| formula | symmetry | observed | theory | V/N [Å^3/atom] |
|---|---|---|---|---|
| K3Ni2O4 | Cmcm | volume = 16.02 Å³/atom (diffraction) | PBE+U | 16.7 |